Cs3IrF7 in P4/mbm, #127 was studied in hybrid DFT (HSE06), where its computed least direct gap equals 2.14 eV. SrPaUS6 in P-31c, #163 was studied in hybrid DFT (HSE06), where its computed least direct gap equals 2.45 eV. Within hybrid DFT (HSE06), MgGa2F6 in C2/c, #15 is found to have a computed least direct gap of 5.48 eV and a computed band gap with spin-orbit coupling of 5.46 eV. Sr2Ga2F10·H2O in Cmce, #64 was studied in DFT (r2SCAN), where its computed least direct gap equals 6.74 eV. AgBiOSe in Pca21 was studied in hybrid DFT (HSE06), where its computed least direct gap equals 1.71 eV, its computed band gap with spin-orbit coupling equals 1.13 eV and its computed least direct gap with spin-orbit coupling equals 1.37 eV. Measurements on AgBiOSe (P4/nmm) find a band gap of 0.96 eV (powder, optical characterization). Within hybrid DFT (HSE06), EuCrPoO6 in P-31c is found to have a computed least direct gap of 1.76 eV. Li2Mg2Si4O11 in P-1, #2 was studied in hybrid DFT (HSE06), where its computed least direct gap equals 7.00 eV and its computed band gap with spin-orbit coupling equals 6.96 eV. Within hybrid DFT (HSE06), C13H13Cl2NO in P21, #4 is found to have a computed least direct gap of 4.78 eV and a computed band gap with spin-orbit coupling of 4.72 eV. Within hybrid DFT (HSE06), T′-praseodymium cuprate (remark: 4f levels left out) is found to have a computed least direct gap of 2.68 eV. Within hybrid DFT (HSE06), Zn2PaNpO8 in C2/m, #12 is found to have a computed least direct gap of 2.48 eV, a computed band gap with spin-orbit coupling of 2.19 eV and a computed least direct gap with spin-orbit coupling of 2.19 eV. stannite copper magnesium tin selenide was studied in hybrid DFT (HSE06), where its computed least direct gap equals 0.96 eV, its computed band gap with spin-orbit coupling equals 0.88 eV and its computed least direct gap with spin-orbit coupling equals 0.88 eV. Within hybrid DFT (HSE06), CrUI6 in C2/m, #12 is found to have a computed least direct gap of 1.60 eV. Within hybrid DFT (HSE06), Ac2CdTcO6 in C2/m, #12 is found to have a computed least direct gap of 3.40 eV. KLaSe4 in P4/nbm, #125 was studied in hybrid DFT (HSE06), where its computed least direct gap equals 2.25 eV and its computed band gap with spin-orbit coupling equals 1.56 eV. Cs2Cd3Cl8 in C2/m, #12 was studied in hybrid DFT (HSE06), where its computed least direct gap equals 5.11 eV and its computed band gap with spin-orbit coupling equals 5.03 eV. Within hybrid DFT (HSE06), C2H3AgN6O2 in P21/c is found to have a computed least direct gap of 3.82 eV and a computed band gap with spin-orbit coupling of 3.76 eV. ScCm2TaO7 in Imma, #74 was studied in hybrid DFT (HSE06), where its computed least direct gap equals 4.45 eV and its computed band gap with spin-orbit coupling equals 3.96 eV. Within hybrid DFT (HSE06), BaCaCuF6 in Imma, #74 is found to have a computed least direct gap of 4.78 eV. baryte (barium sulfate) was studied in GW (G0W0@r²SCAN), where its computed least direct gap equals 9.63 eV, its quasiparticle weight at valence top equals 0.81, its quasiparticle weight at conduction bottom equals 0.87, its computed band gap with spin-orbit coupling equals 9.60 eV and its computed least direct gap with spin-orbit coupling equals 9.63 eV. Within hybrid DFT (HSE06), BaSrMgF6 in P-31c is found to have a computed least direct gap of 8.52 eV and a computed band gap with spin-orbit coupling of 8.52 eV. Within hybrid DFT (HSE06), NiTeO4 in Imma, #74 is found to have a computed least direct gap of 2.82 eV and a computed band gap with spin-orbit coupling of 2.82 eV. ErPaN2Se in I4mm was studied in DFT (r2SCAN) (remark: 4f levels left out), where its computed least direct gap equals 2.08 eV, its computed band gap with spin-orbit coupling equals 1.65 eV and its computed least direct gap with spin-orbit coupling equals 1.79 eV. Within hybrid DFT (HSE06), Ba2PbThO6 in P21/c, #14 is found to have a computed least direct gap of 4.28 eV, a computed band gap with spin-orbit coupling of 3.35 eV and a computed least direct gap with spin-orbit coupling of 4.20 eV. chromium antimony trisulfide in P21/m, #11 was studied in hybrid DFT (HSE06), where its computed least direct gap equals 1.14 eV and its computed band gap with spin-orbit coupling equals 0.88 eV. Experimentally, CrSbS3 (Pnma) has a band gap of 0.9 eV (resistivity against temperature).